DFT results

crystal & space group & method & volume per atom [Å3/atom] & experiment \\
\hline
sodium chromium selenide (NaCrSe2) & R-3m, No. 166 & PW91 & 21.3 & volume 20.50 Å³/atom (300 K, diffraction) \\